Simulation summary

* monoclinic In4P6S18 (#14): HSE06 computed band gap 2.55 eV
* columbite Nb2NiO6: PBEsol formation enthalpy -2.28 eV per atom
* rock-salt CaSe (Fm-3m): PBE+D3 computed direct band gap 2.93 eV [lab value: smallest direct gap 4.9 eV (NaCl type, single crystal, 2 K, direct gap at X point)]
* hexagonal B2Mg: revPBE+D3 a-axis length 3.036 angstrom, c lattice constant 3.443 angstrom [lab value: a = 3.086, c = 3.521 Å (hexagonal)]
* PbCuAsS3 (Pmn21): vdW-DF3-opt2 a-axis length 7.657 angstrom, b lattice parameter 8.055 angstrom, c lattice constant 8.721 angstrom [lab value: a = 7.636, b = 8.081, c = 8.747 Å (diffraction, on the paper's own axes)]
* orthorhombic La2S3 (#62): r2SCAN formation enthalpy -2.52 eV per atom [lab value: formation enthalpy -1184 kJ/mol, or -2.454 eV per atom]
* L12 ZrRh3 (Pm-3m): r²SCAN+D4 a-axis length 3.919 angstrom [lab value: a = 3.927 Å (Cu3Au type)]
* B20 CoSi: r2SCAN bulk modulus B_0 247 GPa [lab value: bulk modulus 207 GPa]
* monoclinic AsSe2Tl (#14): LDA average volume per atom 25.0 Å3/atom [lab value: volume 27.29 Å³/atom (293 K, diffraction)]
* orthorhombic CdCsSe3Sm (#63): SCAN a-axis length 4.324 angstrom, b lattice parameter 16.043 angstrom, c lattice constant 11.263 angstrom [lab value: a = 4.3, b = 15.779, c = 11.201 Å (153 K, diffraction, on the paper's own axes)]
* paramelaconite (Cu4O3): r²SCAN+D3 site-resolved spin magnetic moment of Cu 0.57 Bohr magnetons [lab value: ordered moment 0.46 μB (for Cu, on Cu²⁺, the only magnetic site, by neutron diffraction, on a natural single crystal)]
* rock-salt CaTe: r²SCAN+D3 shear modulus of a randomly oriented polycrystal 27.7 GPa, polycrystalline elastic modulus E 68.1 GPa, Poisson's ratio (polycrystalline average) 0.228, second-order elastic constant C11 97.4 GPa, second-order elastic constant C12 13.9 GPa, second-order elastic constant C13 13.9 GPa
* filled skutterudite EuOs4Sb12: PBE longitudinal sound velocity 4.12 km s⁻¹, transverse elastic wave velocity 2.23 km s⁻¹, Debye temp. 252 K [lab value: Debye temperature 304 K (filled skutterudite, single crystal, calorimetric, fitted together with an Einstein mode)]
* Au (Fm-3m): RPBE shear modulus of a randomly oriented polycrystal 16.0 GPa, polycrystalline elastic modulus E 46.0 GPa, Poisson's ratio (polycrystalline average) 0.437, second-order elastic constant C11 134 GPa, second-order elastic constant C12 114 GPa, second-order elastic constant C13 114 GPa [lab value: shear modulus 28.5 GPa (fcc), Young's modulus 77 GPa (298 K, commercial purity), Poisson's ratio 0.42 (fcc), C11 186 GPa (fcc, single crystal, 298 K), C12 169.7 GPa (single crystal, 0 K)]
* α-MnS (#225), structure from r2SCAN relaxation: G0W0 from r²SCAN computed direct band gap 3.18 eV
* orthorhombic O3PrSc: PBEsol (remark: of the electrons alone, at long wavelengths) refraction index 2.24, birefringence δ 0.0596 [lab value: O3PrSc (Pnma): refractive index 2.2 (film, ellipsometry at 400 nm)]
* orthorhombic GePt: r²SCANh formation enthalpy -0.52 eV per atom [lab value: formation enthalpy -91 kJ/mol, or -0.47 eV per atom (by direct synthesis calorimetry)]
* IrAs3 (Im-3): PBE average volume per atom 19.8 Å3/atom [lab value: volume 18.97 Å³/atom (diffraction)]
* cubic Fe2GaMn (#225): revTPSS (remark: in its own antiferromagnetic order) magnetization M 0.00 μB/atom
* hexagonal Be (#194): LAK shear modulus of a randomly oriented polycrystal 172 GPa, polycrystalline elastic modulus E 355 GPa, Poisson's ratio (polycrystalline average) 0.0335, second-order elastic constant C11 335 GPa, second-order elastic constant C12 26.2 GPa, second-order elastic constant C13 4.4 GPa [lab value: shear modulus 144.8 GPa, Young's modulus 290 GPa (hcp), Poisson's ratio 0.032 (polycrystal, 295 K), C11 292.3 GPa (single crystal, 298 K, adiabatic), C12 26.7 GPa (single crystal, 298 K, adiabatic), C13 14 GPa (single crystal, 300 K)]
* tetragonal BaO2: HSEsol a-axis length 3.763 angstrom, c lattice constant 6.739 angstrom [lab value: a = 3.806, c = 6.841 Å (C11)]
* trigonal F6Rb2Zr (#164): B3LYP formation enthalpy -3.68 eV per atom
* orthorhombic FeGdO3 (#62): LAK site-resolved spin magnetic moment of Gd 6.91 Bohr magnetons, site-resolved spin magnetic moment of Fe 3.90 Bohr magnetons
* cubic Cr2MgO4 (#227): revPBE formation enthalpy -2.10 eV per atom [lab value: formation enthalpy -1777.8 kJ/mol (spinel, 298 K)]